Simulation summary

- Ga2AlNAs2 (Imm2): DFT-PBEsol volume 18 Å3/atom
- rutile NbO2 (P42/mnm): CHGNet 0.3.0 (machine-learned potential) volume 12 Å3/atom; vs observed: NbO2 (I41/a): volume = 11.71 Å³/atom (diffraction)
- In2PAs (P-4m2), uniaxial [001] strain of +4.5%: DFT (LDA) volume 27 Å3/atom
- SnBi2Te4 (Cccm): GFN1-xTB (tight binding) volume 30 Å3/atom
- h-ScN (P63/mmc): r2SCAN+rVV10 volume 13 Å3/atom; vs observed: ScN (Fm-3m): volume = 11.46 Å³/atom (diffraction)
- Ba2PbSnO6 (P4/mmm), uniaxial [100] strain of +1.5%: DFT-PBEsol volume 15 Å3/atom
- AuGaH4 (Cmmm): rev-vdW-DF2 volume 12 Å3/atom
- CdGa2S2Se2 (C2): SevenNet-l3i5 (machine-learned potential) volume 25 Å3/atom
- YAuCu4 (F-43m), +4.5% biaxial strain in the (001) plane: SevenNet-l3i5 (machine-learned potential) volume 16 Å3/atom
- rock-salt LiCl (Fm-3m): PBE+SOC volume 17 Å3/atom; vs observed: volume = 17.00 Å³/atom (diffraction)
- CdZn3S4 (Pm): revPBE+D3 volume 21 Å3/atom
- In5Al3N4P4 (P3m1): DFT-PBE volume 19 Å3/atom
- Co3Pd (R-3m), -2% biaxial strain in the (0001) plane: DFT-PBEsol volume 11 Å3/atom
- Cd6SSe2Te3 (Cm), (001) biaxial strain, ε = -0.75%: Stillinger-Weber (force field) volume 30 Å3/atom
- TaVS5 (C2/m): DFT-PBEsol volume 31 Å3/atom
- ZrNiGe2 (Pmn2_1), (001) biaxial strain, ε = +1.5%: DFT-PBE volume 17 Å3/atom